BeSO4 (anhydrous beryllium sulfate) (Cc, no. 9)
functional: DFT (PBE)
cell volume per atom: 12.6 Å³/atom
expt.: BeSO4 (I-4): volume = 11.59 Å³/atom (diffraction)

Rb2PtO2 (Immm, no. 71)
functional: r2SCAN meta-GGA
cell volume per atom: 18.2 Å³/atom

SnReCl8 (Immm, no. 71)
functional: r²SCAN+rVV10
cell volume per atom: 25.0 Å³/atom

Y7FeGe (Immm, no. 71)
functional: DFT (PBE)
cell volume per atom: 28.0 Å³/atom

P2O5 (Fdd2)
functional: r2SCAN meta-GGA
cell volume per atom: 12.7 Å³/atom
expt.: volume = 12.45 Å³/atom (diffraction)

Zr3Pt2Al (Fd-3m, no. 227)
functional: r2SCAN meta-GGA
cell volume per atom: 18.8 Å³/atom

SiH2F2·H2O (P21)
functional: r²SCAN+D4
cell volume per atom: 11.9 Å³/atom

Ti2B2C (R-3m, no. 166)
functional: r2SCAN meta-GGA
cell volume per atom: 9.2 Å³/atom

U4CrSi3 (I4/mcm, no. 140), no spin
functional: r2SCAN meta-GGA
cell volume per atom: 18.0 Å³/atom

RbLuHfO4 (R3m, no. 160)
functional: HSEsol
cell volume per atom: 13.8 Å³/atom

Tl2MnSe4 (I-4, no. 82)
functional: r2SCAN meta-GGA
cell volume per atom: 29.2 Å³/atom

InU2Se6 (Immm, no. 71)
functional: r2SCAN meta-GGA
cell volume per atom: 27.4 Å³/atom

NaTlHg2F6 (Pmc2_1, no. 26)
functional: r²SCAN+rVV10
cell volume per atom: 15.5 Å³/atom

KTaS3 (P6_3mc, no. 186)
functional: r²SCAN+rVV10
cell volume per atom: 24.8 Å³/atom

U3Pt4Ge4 (Immm, no. 71)
functional: r2SCAN meta-GGA
cell volume per atom: 19.1 Å³/atom

Rb2HfO3 (Cmcm, no. 63)
functional: r²SCAN+rVV10
cell volume per atom: 18.9 Å³/atom

Ag2VO4 (Cmcm, no. 63)
functional: r2SCAN meta-GGA
cell volume per atom: 13.6 Å³/atom

CaFe2PtO6 (R3, no. 146)
functional: r2SCAN meta-GGA
cell volume per atom: 11.1 Å³/atom

BaCaMg4P4 (P-3m1)
functional: r2SCAN meta-GGA
cell volume per atom: 23.3 Å³/atom

Ag2Se (P6222)
functional: r2SCAN meta-GGA
cell volume per atom: 19.0 Å³/atom
expt.: Ag2Se (P212121): volume = 19.86 Å³/atom (290 K, diffraction)

SrMgGe (Pnma, no. 62)
functional: HSE06 hybrid DFT
cell volume per atom: 25.9 Å³/atom

SrIr2In2 (I4/mmm)
functional: r2SCAN meta-GGA
cell volume per atom: 22.5 Å³/atom

KAgCrF6 (P2/m, no. 10)
functional: r²SCAN+U
cell volume per atom: 15.5 Å³/atom

NiTcO3 (R3c, no. 161)
functional: HSE06 hybrid DFT
cell volume per atom: 10.3 Å³/atom